Computed values

Task: estimate the PET-OMAD-S (machine-learned potential) result for hexagonal close-packed Ta.
Answer: volume per atom 18.1 Å³ per atom
In experiments on Ta (P-421m), the volume is 18.44 Å³/atom (295 K, diffraction).

Task: estimate the GGA-PBEsol result for CrO [P42/mmc] (-1.6% biaxial strain in the (001) plane).
Answer: volume per atom 10.6 Å³ per atom

Q: What does r²SCAN give for rhombohedral Ga₂In₂NAs₃ [R3m]?
A: The volume per atom is 22.2 Å³ per atom.

Q: What does r2SCAN+D3(BJ)-ATM give for tetragonal ordered Ga₀.₂₅Sc₀.₅Al₀.₂₅N [I4/mmm] (under 6 GPa pressure)?
A: The volume per atom is 9.9 Å³ per atom.

Task: estimate the PET-MAD-S 1.6+D3(BJ) (machine-learned potential) result for BaLiAgGeSe4 [I-4] (+2% uniaxial strain along [001]).
Answer: volume per atom 25.9 Å³ per atom

Q: What does GGA-PBEsol give for tetragonal ordered Cd₀.₂Zn₀.₈Se [I4̄m2]?
A: The volume per atom is 23.5 Å³ per atom.

Q: What does PET-OMat-S (machine-learned potential) give for rhombohedral ordered Mg₀.₅Zn₀.₅O [R3̄m] (ε_biax = +0.75% in the (0001) plane)?
A: The volume per atom is 10.0 Å³ per atom.

Q: What does r²SCAN give for orthorhombic Ni₂PtGeSi₂ [Pmm2] (under 4 GPa pressure)?
A: The volume per atom is 12.8 Å³ per atom.